Task: estimate the HSE06 result for BaSrMn2Sn2Sb2 (space group Amm2).
Answer: magnetic moment 1.1 μB/atom

Task: estimate the PBEsol result for Ba2SrRuS6 (space group R-3, no. 148) (remark: not the ground state).
Answer: magnetic moment 0.3 μB/atom

Task: estimate the PBEsol result for wolframite-type NiMoO4 (space group P2/c) (+1% biaxial strain in the (010) plane) (remark: not the ground state).
Answer: magnetic moment 0.3 μB/atom

Q: What does mBEEF give for Mo3Rh2Co (space group P-6m2, no. 187) (at 4 GPa)?
A: The magnetic moment is 0.1 μB/atom.

Q: What does PBEsol+SOC give for Fe3Se (space group Cmcm, no. 63)?
A: The magnetic moment is 2.0 μB/atom.

Q: What does r²SCAN give for K2TiH5 (space group P4/mmm, no. 123)?
A: The magnetic moment is 0.0 μB/atom.

Q: What does r²SCAN give for Co2AlSi (space group Fm-3m, no. 225) (+1.6% biaxial strain in the (110) plane)?
A: The magnetic moment is 0.3 μB/atom.

Q: What does PBEsol+SOC give for VPt5 (space group Cmmm, no. 65)?
A: The magnetic moment is 0.1 μB/atom.

Q: What does HSE06+D3(BJ) give for CrSiTe3 (space group R-3, no. 148) (+0.8% uniaxial strain along [1-100])?
A: The magnetic moment is 0.6 μB/atom.
In the lab, unstrained CrSiTe3 (R-3) shows a saturation moment per atom of 0.572 μB (single crystal, 2 K, SQUID magnetometry).

Task: estimate the r²SCAN result for Ba2IrZnO6 (space group Fm-3m) (at 3 GPa) (remark: not the ground state; doubtful: two programs disagree under PBEsol).
Answer: magnetic moment 0.3 μB/atom

Q: What does HSE06+D3(BJ) give for Cu2Br3Cl (space group Pm, no. 6)?
A: The magnetic moment is 0.3 μB/atom.

Task: estimate the LDA result for CoNiAgIr (space group Pmm2, no. 25) (+1% uniaxial strain along [010]).
Answer: magnetic moment 0.6 μB/atom